| crystal | symmetry | case | method | remark | result | experiment |
|---|---|---|---|---|---|---|
| ZrUS2Se2 | Pmn2_1 | - | mBEEF | doubtful: it includes the strain energy of another functional's geometry | heat of formation -1.23 eV per atom | - |
| La2HfO5 | Cmcm | neutral V_Hf defect, 48-atom supercell, referenced to the pure elements | SevenNet-l3i5 (machine-learned potential) | - | E_form 16.20 eV | - |
| ZnCd5Se3Te3 | Pm | - | DFT (PBEsol) | - | VRH shear modulus G 15.43 GPa; Hill Young's modulus EH 41.71 GPa; polycrystalline Poisson's ratio ν (Hill average) 0.351; polycrystalline longitudinal sound velocity 3.427 km/s; isotropic aggregate VS 1.640 km/s; Debye temperature ΘD from the average sound velocity 176.6 K | - |
| KScS2 | R-3m | - | HSE06 hybrid DFT | - | atomic volume 23.0 Å3/atom | volume = 22.76 Å³/atom (292 K, diffraction) |
| Ba3Sr3ZrO8 | C2/m | - | SOGGA11 | - | VRH shear modulus G 38.82 GPa; Hill Young's modulus EH 97.66 GPa; mixing energy relative to Sr6ZrO8 and Ba6ZrO8 in the Fm-3m structure 14.54 meV atom⁻¹; polycrystalline Poisson's ratio ν (Hill average) 0.258; polycrystalline longitudinal sound velocity 4.854 km/s; isotropic aggregate VS 2.773 km/s | - |
| NaSr2LaS4 | P2/m | neutral Sr vacancy (site 1 of 2), 32-atom cell, from the pure elements | MACE-MPA-0 (machine-learned potential) | - | E_form 5.17 eV | - |
| FeZnO3 | R-3 | - | r2SCAN+rVV10 | - | density of states within about 0.4 eV of the Fermi energy 0.327 states/eV per atom; near-EF spin polarization 95.40 %; highest spin moment of any atom 3.376 Bohr magnetons | - |
| Mg2C3 | C2/m | - | RS-DDH | - | calculated largest energy gap near the Fermi level 2.478 eV; calculated energy gap between occupied and unoccupied states 2.478 eV | - |